At the LDA level, GaBP2 (R3m) (remark: doubtful: it includes the strain energy of another functional's geometry) shows a formation energy from the elements of -0.1 eV atom⁻¹.
According to PBE, Y3NbO7 (Cmcm) (remark: doubtful) has an electron band mass of 1.94 m0.
At the LDA level, an isolated sheet of 3R-moly disulfide (R3m) (2 layers) (remark: doubtful) shows an EA of 4.5 eV. Measurements on MoS2 (P63/mmc) find an electron affinity of 4 eV.
According to PBEsol, iron diantimonide (FeSb2) (Pnnm) has a cell parameter a of 5.776 Å, a b-axis lattice constant of 6.428 Å, a cell parameter along the c axis of 3.118 Å, a density ρ of 8.588 g cm⁻³, a ⟨dNN⟩ of 2.525 Å and a shortest interatomic contact of 2.525 Å. In the lab, it shows a = 5.825, b = 6.531, c = 3.195 Å (marcasite, X-ray diffraction, on the paper's own axes) and a density of 8.16 g/cm³ (loellingite, 298 K).